PBEsol, with the gap widened to HSE06's gives orthorhombic beryllium silicon nitride an ε∞ (scissor-corrected to the HSE06 gap) of 4.1 and a total (electronic + ionic) dielectric constant with the gap shifted to that of HSE06 of 8.3. HSE06 hybrid DFT predicts that BeSnAsP [No. 9] has a V/N of 21 Å³ per atom. r2SCAN meta-GGA gives the (100) surface of antiperovskite Mn3CuN [Pm-3m] a specific surface energy of 1.6 J/m^2. Experiment gives ZnGeP2 (I-42d) a smallest direct gap of 2.37 eV (chalcopyrite, 298 K). r2SCAN meta-GGA gives chalcopyrite ZnGeP2 [I-42d] a calculated Eg^dir of 1.62 eV. r2SCAN meta-GGA gives the (001) facet of Cd₁₁In [No. 38] a specific surface energy of 0.6 J/m^2. r2SCAN meta-GGA gives AgCuMgSiS4 [Pc] a shear modulus of 24 GPa and a Young's modulus of 63 GPa. r2SCAN meta-GGA predicts that BaAu₃Bi₃ [No. 176] has a net spin moment of 0.0 μB/atom. linear response in r2SCAN predicts that ScZr₂N₃ [No. 71] has an electron-phonon mass enhancement parameter λ at the r2SCAN level of 0.53. r2SCAN meta-GGA gives monoclinic dysprosium oxide a lattice thermal conductivity κa at room temperature from r2SCAN BTE calculations of 3.69 W m-1 K-1, a κL along b at room temperature (r2SCAN, phonon BTE) of 4.57 W m-1 K-1, a c-axis lattice thermal conductivity at room temperature from the Boltzmann transport equation with r2SCAN of 3.43 W m-1 K-1, a phonon mean free path at which the normalized cumulative κL reaches 0.5 (BTE with r2SCAN, T = 300 K) of 27.9 nm, a directionally averaged lattice thermal conductivity κl at room temperature for a monoisotopic composition (Peierls–Boltzmann equation, r2SCAN) of 3.91 W m-1 K-1 and a four-phonon (4ph) share of scattering among the phonons responsible for heat transport at room temperature from the Peierls–Boltzmann equation in r2SCAN of 10.8 %. HSE06 hybrid DFT predicts that Li₇NbO₆ [No. 146] has a calculated Eg^dir of 5.61 eV and a calculated band gap in the presence of spin-orbit coupling of 5.36 eV. HSE06, on the structure from r2SCAN+U, of the electrons alone, at long wavelengths predicts that orthorhombic chromium molybdate [No. 60] has a birefringence of 0.042 and a real part of the refractive index of 1.894. r2SCAN+rVV10 gives the (201) facet of SmBi₃S₆ [No. 11] a specific surface energy of 0.5 J/m^2. r2SCAN meta-GGA gives the (331) facet of cubic Laves phase HfW₂ a work function φ of 3.8 eV. When TeO2 (P212121) is measured, the volume is 15.23 Å³/atom (diffraction). r2SCAN+rVV10 predicts that tellurium dioxide [No. 19] has a V/N of 15 Å³ per atom. r2SCAN meta-GGA predicts that U₂PtC₂ [No. 139] has a shear modulus of 69 GPa and a Young's modulus of 182 GPa. r2SCAN+rVV10 predicts that Pa2Os [I4/mcm] has an ωp,mid/ωp,max (principal values) of 0.90, a solar absorptance αs (flat surface) of 31 %, a plasmonic quality factor −ε1/ε2 at 800 nm of 0.55, an optical reflectivity at a wavelength of 800 nm of 72 % and a reflectance difference between polarizations at 800 nm of 8 points. HSE06, on the structure from r2SCAN+U, of the electrons alone, at long wavelengths gives Li₂FeScSi₄O₁₂ [No. 5] a birefringence of 0.023 and a real part of the refractive index of 1.739. r2SCAN+rVV10 predicts that scheelite-type yttrium orthovanadate [No. 88] has a net spin moment of 0.0 μB/atom. Boltzmann equation in r2SCAN+U, with V's mass set to 24.3 gives Mg4VO5 [C2/m] (temperature: 300, mass of: V, mass: 24.3) (remark: without scattering by spins) a directionally averaged κL at room temperature from the r2SCAN+U phonon BTE with one element's mass altered of 34.26 W m-1 K-1, a maximum directional κ_lat at room temperature from the phonon BTE with r²SCAN+U force constants and an artificial mass for one element of 39.65 W m-1 K-1, a smallest principal value of the lattice thermal conductivity tensor at room temperature from the Boltzmann transport equation with r²SCAN+U and a modified mass for one element of 28.28 W m-1 K-1, a ratio of κph in the most conductive direction to that in the least conductive at room temperature with one element assigned a different mass (BTE, r2SCAN with Hubbard U) of 1.40, an isotopically pure κ_lat at room temperature (orientational average, phonon BTE, r²SCAN+U, mass substitution on one element) of 37.31 W m-1 K-1 and a κ_lat(300 K) along the a axis from the BTE with r2SCAN+U force constants and mass substitution on one element of 34.06 W m-1 K-1. r2SCAN+rVV10 gives ordered Hg₀.₅Zn₀.₅S [No. 115] a lattice thermal conductivity κa at room temperature from r2SCAN BTE calculations of 2.72 W m-1 K-1, a κL along b at room temperature (r2SCAN, phonon BTE) of 2.72 W m-1 K-1, a c-axis lattice thermal conductivity at room temperature from the Boltzmann transport equation with r2SCAN of 1.04 W m-1 K-1, a phonon mean free path at which the normalized cumulative κL reaches 0.5 (BTE with r2SCAN, T = 300 K) of 9.7 nm, a directionally averaged lattice thermal conductivity κl at room temperature for a monoisotopic composition (Peierls–Boltzmann equation, r2SCAN) of 2.20 W m-1 K-1 and a four-phonon (4ph) share of scattering among the phonons responsible for heat transport at room temperature from the Peierls–Boltzmann equation in r2SCAN of 34.0 %. r2SCAN meta-GGA gives Zn₂GeS₄ [No. 82] a density of 3.80 g cm⁻³, a signed distance to the hull of all other phases (positive above) of 19 meV per atom and a cohesive energy Ec of 3.36 eV per atom. r2SCAN meta-GGA predicts that Ti₅In₂Sb [No. 140] (wavelength: 633, thickness: 10) has a b* component in CIE L*a*b* color space of 2, a metric chroma (C*) of 3, a solar absorptance αs (flat surface) of 46 %, a luminous transmittance in daylight (10 nm film) of 25 %, an energy width of the hyperbolic regime of 0.00 eV and a reflectance difference between polarizations at 633 nm of 1 points. r2SCAN, Reuss's bound at 300 K predicts that V₈O [No. 136] has a r2SCAN Reuss-averaged bulk modulus at room temperature of 204.0 GPa. As measured, CaAl2O4 (P21/c) has a size of the birefringence of 0.02 (single crystal, at 589 nm) and a refractive index of 1.643 (at 589 nm). r2SCAN, of the electrons alone, at long wavelengths predicts that monocalcium aluminate [No. 4] has a birefringence of 0.014 and a real part of the refractive index of 1.669. r2SCAN meta-GGA predicts that the (210) facet of half-Heusler MnCoSb has a work function φ of 4.4 eV. r2SCAN with independent particles and r2SCANh's gap, at 2000 nm predicts that chalcopyrite BeSnAs₂ (gap: own, wavelength: 2000, thickness: 500) has a sub-direct-gap refractive index n(2000 nm) of 3.289 and a birefringence at 2000 nm (if below the direct band gap) of 0.145. r2SCAN meta-GGA gives InSn₄Bi [No. 12] a density of 7.79 g cm⁻³, a signed distance to the hull of all other phases (positive above) of 219 meV per atom, a cohesive energy Ec of 2.76 eV per atom and a total density of states (TDOS) at EF of 0.48 per eV per atom. r2SCAN meta-GGA predicts that Sc₅SbSe₅ [No. 8] has a formation energy from the elements of -1.8 eV per atom. r2SCAN+rVV10, with independent particles gives Ni₄As₃Se₅ [No. 146] an extinction coefficient k of the film at 248 nm of 2.23 and a n_film(248 nm) of 1.83. r2SCAN+rVV10 gives InAs2Te [P4/mmm] a formation energy from the elements of 0.0 eV per atom. Boltzmann equation in r2SCAN, with Cu's mass set to 24.3 predicts that chalcopyrite CuAlS2 [I-42d] (temperature: 300, grain: 20, mass of: Cu, mass: 24.3) has a wave-like tunneling fraction of the lattice thermal conductivity at room temperature from the Boltzmann transport equation in r2SCAN with the mass of one element altered of 1.43 %, a four-phonon contribution to the total scattering rate of heat-carrying phonons at room temperature with one element's mass modified (BTE, r2SCAN) of 13.8 %, a phonon MFP at 50% κL accumulation at room temperature from the r2SCAN BTE with the atomic mass of one element modified of 189.3 nm, a BTE-calculated LTC along the a axis at room temperature using r2SCAN with one element assigned a different mass of 14.06 W m-1 K-1, a κL along b at room temperature (r2SCAN, phonon BTE, modified mass for one element) of 14.06 W m-1 K-1 and a phonon thermal conductivity in the c direction at room temperature from the BTE with r2SCAN force constants and one element assigned a different mass of 14.96 W m-1 K-1. HSEsol gives ordered Cd₀.₅Zn₀.₅Te [No. 122] a calculated Eg^dir of 1.81 eV, a calculated band gap in the presence of spin-orbit coupling of 1.51 eV, a density of 5.84 g cm⁻³ and a signed distance to the hull of all other phases (positive above) of 3 meV per atom.